Simulation summary

- monoclinic Ga3In2P5 (space group Cm, No. 8), -2.4% uniaxial strain along [010]: HSE (remark: doubtful: the k-mesh, or the interpolation on it, may be too coarse) theoretical band gap 2.0 eV [expt.: Ga0.6In0.4P (alloy, F-43m): optical gap 1.85 eV (continuous film 3-3.5 nm thick on GaP(111), ion-implanted and annealed, light absorption edge extrapolation)]
- Ni9ZnIn2 (space group P4/mmm): PBEsol+DMFT theoretical band gap 0.0 eV
- orthorhombic GaY3O6 (space group Cmc2_1, No. 36), at 2.5 GPa: GGA-PBEsol theoretical band gap 3.8 eV [expt.: GaY3O6 (Cmc21) at ambient pressure: band gap 5.49 eV (powder, UV-visible absorption)]
- orthorhombic Co4Zr3Ge2Si2 (space group Immm, No. 71): HISS theoretical band gap 0.0 eV
- Al2Te2S3 (space group C2/m): r2SCAN+rVV10 theoretical band gap 1.0 eV
- LaFe12 (space group I4/mmm): SOGGA theoretical band gap 0.0 eV
- MgB4 (space group Pnma), -1.2% biaxial strain in the (100) plane: M06-HF theoretical band gap 4.2 eV
- CsRb3Pd2H8 (space group P-4), at 2 GPa: HSEsol theoretical band gap 4.2 eV
- BaZrO3 (space group I4/mcm): HSE theoretical band gap 4.7 eV [expt.: BaZrO3 (cubic perovskite, Pm-3m): band gap 4.74 eV (UV-visible transmittance)]
- orthorhombic Pt6Ti2HfMg3 (space group Cmmm, No. 65): MS-PBEl theoretical band gap 0.0 eV
- trigonal AlFeNaH6 (space group P312, No. 149), +1.5% biaxial strain in the (0001) plane, other dimensions held: B3LYP theoretical band gap 3.5 eV
- Cu4Al2InBS8 (space group C2), +1% biaxial strain in the (001) plane, other dimensions held: LDA+U theoretical band gap 1.8 eV
- monoclinic Cd2Na2RbCsO4 (space group C2, No. 5), +2.4% biaxial strain in the (001) plane: HSE theoretical band gap 2.6 eV
- tetragonal ZnTl2F4 (space group I4/mmm, No. 139), -1% biaxial strain in the (001) plane: HSEsol theoretical band gap 4.7 eV
- orthorhombic BaTiO3 (barium metatitanate) (space group Amm2, No. 38): HSE theoretical band gap 3.9 eV [expt.: BaTiO3 (P4mm): band gap 3.2 eV (undoped)]
- Ni5AuIn2 (space group I4/mmm), on the lattice of CoNi5In2: r²SCAN theoretical band gap 0.0 eV
- monoclinic Na6H4ClF (space group C2/m, No. 12): DSH theoretical band gap 6.8 eV
- rhombohedral Na3YCl6 (sodium yttrium chloride) (space group R-3, No. 148): GGA-PBEsol theoretical band gap 5.3 eV
- Li3BiSe4 (space group I4/mmm): HSEsol theoretical band gap 0.0 eV
- monoclinic Cu3AsSeS3 (space group Cm, No. 8): HSE (remark: doubtful) theoretical band gap 0.5 eV
- tetragonal CdBaAsF (space group P4/nmm, No. 129), -1.5% uniaxial strain along [001]: DFT-LDA theoretical band gap 0.9 eV
- Pb6CdS7 (space group I4/mmm), +1% biaxial strain in the (001) plane: AM05 theoretical band gap 0.8 eV
- tetragonal PI5 (phosphorus(V) iodide) (space group P4/nmm, No. 129), at 4 GPa: rev-vdW-DF2 theoretical band gap 0.0 eV
- cubic Y4CaSrO8 (space group F-43m, No. 216): HSE theoretical band gap 5.6 eV
- ZrRuFeSn (space group F-43m): HSE theoretical band gap 1.3 eV
- triclinic SnBi2TeSe4 (space group P1, No. 1): HSE theoretical band gap 1.2 eV
- Sn2SeTe (space group P4/mmm), on the lattice of Ge2SeTe: MVS theoretical band gap 0.0 eV
- monoclinic Cd3AsCl2Br (space group Pm, No. 6): HSE theoretical band gap 1.6 eV
- trigonal Al2CrNb3C2 (space group P3m1, No. 156): r²SCAN theoretical band gap 0.0 eV
- rhombohedral SrGeF (space group R-3m, No. 166), +6.75% shear strain between [1-100] and [11-20]: GGA-PBEsol theoretical band gap 0.4 eV
- monoclinic Ag2ScAsS4 (space group P2/m, No. 10): SCAN theoretical band gap 0.4 eV
- trigonal MnPbBa2O6 (space group P-3m1, No. 164), spins parallel: HSE theoretical band gap 2.9 eV